Computed values

Ar [Im-3m, #229], pressurized to 2 GPa | HSE06+D3 | atomic volume 31.3 A^3/atom
strontium zinc bismuth oxide (Sr3ZnBi2O9) [P-3m1, #164] | GGA-PBEsol | wavenumber of the lowest-lying optical phonon at the Brillouin zone centre (negative if imaginary) -174.3 cm^-1
strontium aluminum tin oxide (SrAl2SnO6) [P-3m1, #164] | MACE-MPA-0+D3(BJ) (machine-learned potential) | polycrystalline shear modulus in the Voigt-Reuss-Hill approximation 47.95 GPa | modulus of elasticity (Hill average) 130.3 GPa | elastic stiffness constant C11 172.4 GPa | elastic stiffness constant C12 117.4 GPa | elastic stiffness constant C13 147.7 GPa | elastic stiffness constant C33 284.2 GPa
intermetallic ZrNiRh2 [Pmmm, #47] | GGA-PBEsol (remark: doubtful: it relaxed to a cell whose proportions differ from the given one's by over 8%) | E_f -0.62 eV atom⁻¹
ordered Ba2NBr0.5I0.5 [R-3m, #166] | TPSS (remark: doubtful: it includes the strain energy of another functional's geometry) | E_f -1.23 eV atom⁻¹
Fe2Mn [Cmcm] | MEAM (force field) | wavenumber of the lowest-lying optical phonon at the Brillouin zone centre (negative if imaginary) 107.8 cm^-1
intermetallic Ni2CoCuIn8 [P422, #89] | GGA-PBEsol | E_f -0.08 eV atom⁻¹
ordered Ba0.5Sr0.5Co2O4 [P-3, #147], -3% uniaxial strain parallel to [0001] | GGA-PBEsol | total magnetic moment per atom 0.00 μB per atom
hafnium scandium copper silicide (HfScCu2Si2) [P21/m, #11], under biaxial strain of +2.4% in the (100) plane, other dimensions fixed | PET-OMAD-S (machine-learned potential) | total energy per atom referenced to zero strain 15.99 meV/atom | average in-plane normal stress (+ tensile, − compressive) 6.756 GPa
Pd4Cu3Sn2 [C2/m], -2% biaxial strain in the (100) plane | HSE | calculated E_gap 0.00 eV
Ga2Al3P5 [Cm], on the lattice of Ga2Al3As5 | SCAN+rVV10 | calculated E_gap 2.02 eV
NaHSe [C2/m, #12] | HSE06+D3(BJ) | electron effective mass 0.35 m0
strontium silver arsenide (SrAgAs) [P-6m2, #187] | GGA-PBEsol | atomic volume 24.5 A^3/atom [measured: SrAgAs (P63/mmc): volume = 24.55 Å³/atom (diffraction)]
intermetallic Ba2Mg6In [P-3m1, #164] | WC | E_f -0.12 eV atom⁻¹
ordered In0.625Ga0.375P0.5As0.5 [Cm, #8], +1.5% equibiaxial strain in (010) | B3LYP | calculated min. direct gap 1.039 eV
cobalt niobium germanide (Co2NbGe2) [P4/mbm, #127] | r²SCAN | calculated density 9.030 g/cm3 | average nearest-neighbor distance 2.479 Å | lattice parameter a 6.994 Å | unit cell dimension c 2.677 Å | ⟨d_NN⟩ (Co site, 6-fold coordination) 2.449 Å
ordered Cd0.625Mg0.375S0.875Te0.125 [Cm, #8] | GW (G0W0 from r²SCAN) | calculated E_gap 2.73 eV
Sc5SiTe4 [I4/m, #87] | GGA-PBEsol | compression modulus 70 GPa
barium iron oxide (Ba2FeO5) [I4mm, #107], ↑↑↓ spin order | GGA-PBEsol | spin polarisation near the Fermi level 20.57 % | maximum atom-resolved spin moment 1.548 Bohr magnetons | total energy with respect to the ferromagnetically initialised state -0.176 meV per Fe atom
CBr4N2S3 [Pna21, #33], pressurized to 3 GPa | rVV10 | electron effective mass 3.03 m0
ordered Sc0.5In0.5N [P3m1, #156], -1.2% uniaxial strain parallel to [0001] | r²SCAN+rVV10 | calculated min. direct gap 1.151 eV
intermetallic MnIr4CuCd2 [P4/mmm, #123] | r²SCAN (remark: doubtful: two programs disagree under PBEsol) | calculated density 15.22 g/cm3
manganese nickel oxide (Mn2NiO8) [P-3, #147], magnetic configuration: parallel | LDA+U (remark: doubtful: the cell isn't fully relaxed) | calculated E_gap 1.01 eV
zinc-blende CdTe [F-43m] | CHGNet 0.3.0 (machine-learned potential) | polycrystalline shear modulus in the Voigt-Reuss-Hill approximation 2.33 GPa | modulus of elasticity (Hill average) 6.81 GPa | elastic stiffness constant C11 29.30 GPa | elastic stiffness constant C12 26.09 GPa | elastic stiffness constant C44 3.00 GPa | Poisson's ratio (Hill) 0.458 [measured: shear modulus = 14.2 GPa, Young's modulus = 36.5 GPa (polycrystal, 298 K, hot-pressed), C11 = 52.5 GPa, C12 = 36.8 GPa (cubic, single crystal), C44 = 19.6 GPa (zinc blende), Poisson's ratio = 0.41 (zincblende)]